Computed values

[DFT-PBE] B2 cobalt aluminide: ΔE_f = -0.6 eV per atom [experiment: formation enthalpy = -110 kJ/mol, or -0.56 eV/atom (thermochemical measurement)]
[DFT (LDA)] CuS (Fm-3m): volume = 14 Å³ per atom [experiment: CuS (P63/mmc): volume = 17.01 Å³/atom (diffraction)]